Computed values

- smithsonite (ZnCO3) [R-3c], on the r2SCAN structure: RPA (remark: Reuss's bound; only a stand-in for this quantity) incompressibility 129 GPa [measured: bulk modulus = 124 GPa]
- C15 HfV2: r²SCAN incompressibility 118 GPa [measured: bulk modulus = 117 GPa (sound velocity)]